First-principles data

Calculations on neutral V_{Hf} in tetragonal Ba2HfZrO6 (#123) (40-atom cell) with WC (remark: doubtful: the moment doesn't fit the electron count, so bands are partly filled on this k-mesh) yield a net μ_spin per cell of 3.773 μB and a maximum local spin moment of 0.454 μB. Calculations on rhombohedral InGaAl2Sb4 (#160) with PBEsol yield an E_form of -0.09 eV/atom. With LDA, we obtain for trigonal Ta2NbC3 (#164) a density of states within about 0.2 eV of the Fermi energy of 0.318 states/eV per atom. With HSE06, we obtain for the (001) facet of monoclinic titanium orthosilicate (#4) (4.8 Å film) a calculated bandgap energy of 2.21 eV. With PET-OMat-S (machine-learned potential), we obtain for wolframite-type zinc tungstate a volume per atom of 11.6 Å³/atom. Experimentally, it has a volume of 11.03 Å³/atom (diffraction). With PBE, we obtain for a neutral Ta vacancy (site 1 of 2) in Ta2WMoC4 (Amm2) (24-atom cell, from the pure elements) (remark: doubtful: it includes the strain energy of another functional's geometry) a formation energy of 4.81 eV. Calculations on the (11-20) facet of rhombohedral HgCdSTe (#160) (8.9 Å film) with PBE+D4 yield an electron affinity χ of 4.23 eV. With PBEsol, we obtain for orthorhombic Sr3CaZn2N4 (#38) a volume per atom of 18.0 Å³/atom. Calculations on monoclinic FeCoNi (#12) with PET-OMat-S (machine-learned potential) (remark: without LO-TO splitting) yield a highest-frequency Γ mode without LO–TO splitting of 286 cm⁻¹. Calculations on a free-standing 2D crystal of monoclinic HfSSe (#11) (3 layers) with PBE+D3(BJ) yield a cleavage energy of 0.41 J/m^2. With PBE, we obtain for neutral V_{Si} (site 7 of 7) in rhombohedral SnSi11 (#146) (24-atom cell, Si-rich) (remark: doubtful: it includes the strain energy of another functional's geometry) a formation energy of 3.32 eV. Calculations on a sheet of In2Te5 (Cmc21) (1 layer) with PBE+D3(BJ) yield an average nearest-neighbor distance of 2.827 Å, a thickness excluding van der Waals radii of 4.168 Å, an a of 4.312 Å and a unit-cell parameter b of 16.34 Å.